LiAlSeS in Pmm2 / HSE06 hybrid DFT / calculated minimum vertical gap between the valence and conduction bands 3.40 eV
MnFe4 in Fmmm / r2SCAN meta-GGA / max. atomic moment 3.25 μB / magnetization 0.00 T / magnitude of the spin polarization at the Fermi level 0.00 % / lowest energy among non-FM spin configurations, referenced to FM -9 meV per magnetic atom
orthorhombic CsCu5S3 / r2SCAN meta-GGA / V/N 18.7 Å3/atom; vs measured: volume = 18.95 Å³/atom (300 K, diffraction)
InAl2As3 (indium aluminum arsenide) in Cc, monoclinic / the RPA on the bulk modulus (on r2SCAN's orbitals) / bulk modulus K calculated within the RPA 70.7 GPa
(10-11)-oriented CdGa4Sb4Se surface in R3m, rhombohedral / r2SCAN+rVV10 / surface energy γ 0.76 J/m^2
Li7TaO6 (lithium tantalum oxide) in P1, triclinic / r2SCAN meta-GGA / net spin moment 0.00 Bohr magnetons per atom
BaAs2P in P-1 / r2SCAN+rVV10 / net spin moment 0.00 Bohr magnetons per atom
Ti6AuIn in Pm-3 / r2SCAN meta-GGA / net spin moment 0.00 Bohr magnetons per atom
wurtzite beryllium selenide in P63mc, hexagonal / r2SCAN meta-GGA / theoretical density 4.24 g/cm3 / E_coh 4.09 eV/atom; vs measured: BeSe (F-43m): cohesive energy = 725 kJ/mol (heats of formation); BeSe (sphalerite, F-43m): density = 4.315 g/cm³
(10-10)-oriented zirconium thallium carbide MAX phase surface / r2SCAN meta-GGA / electron work function 3.68 eV
La3NiZn3 intermetallic in Imm2, orthorhombic / r2SCAN meta-GGA / V/N 24.4 Å3/atom
Cs2CoO3 (cesium cobalt oxide) in Cmce, orthorhombic / r2SCAN meta-GGA / formation energy per atom -1.48 eV/atom